Simulation summary

Calculations on Cu₂IrHf (space group P4/mmm, #123) (using the HfIrRh₂ cell parameters) with vdW-DF3-opt2 yield a density of states within about 0.2 eV of the Fermi energy of 0.738 states/eV per atom and an average vF of 3.465 10⁵ m/s.
With r²SCAN+rVV10, we obtain for LaAg2Al3 (space group P6/mmm) (on the lattice of LaPd2Al3) a density of states within about 0.2 eV of the Fermi energy of 0.241 states/eV per atom.
Calculations on Re₃Se₄Te₂ (space group P3̄m1, #164) with PBEsol+SOC (remark: doubtful) yield a maximum atom-resolved spin moment of 0.686 μ_B.
With HSE06+D3(BJ), we obtain for Sb₂Se₂Te (space group R3m, #160) (ε = -3% along [0001], all other strain components zero) a computed direct band gap of 0.317 eV, a strain energy of 5.119 meV per atom and an axial stress under uniaxial loading (tensile positive) of -2.161 GPa.
With PET-OMAD-S (machine-learned potential), we obtain for HfVPt2 (space group Imma) a Debye characteristic temperature from elastic data of 267.8 K.
With SevenNet-0 (machine-learned potential), we obtain for InNi₂Fe₂ (space group R3̄m, #166) a lowest zone-center optical phonon frequency (negative if imaginary) of 119.0 cm⁻¹.
With rVV10, we obtain for GaTlSSe (space group C2/m, #12) (uniaxial [100] strain of +1.5%) a V/N of 25.7 A^3/atom.
With DFT-PBEsol, we obtain for TaRbF₃ (space group Pm3̄m, #221) ((001) biaxial strain, ε = -1.5%) (remark: doubtful) a strain energy of 2.652 meV per atom.
Calculations on tantalum pentoxide (Ta₂O₅) (space group Cmmm, #65) (P2/m before relaxation) with SevenNet-0+D3(BJ) (machine-learned potential) yield a V/N of 14.0 A^3/atom. In experiments on Ta2O5 (Pmmm), the volume is 12.73 Å³/atom (diffraction).
With PET-OMat-S (machine-learned potential), we obtain for Zn₆S₅Te (space group Cm, #8) (remark: without LO-TO splitting) an ω_max(Γ) of 319 cm⁻¹.
With PBEsol+D3(BJ), we obtain for Si2C3 (space group I-4m2) (at 5 GPa) a computed energy band gap of 1.03 eV.
Calculations on GaAl₂Lu₂N₅ (space group R3̄m, #166) with SevenNet-l3i5 (machine-learned potential) yield an enthalpy of formation of -1.15 eV/atom.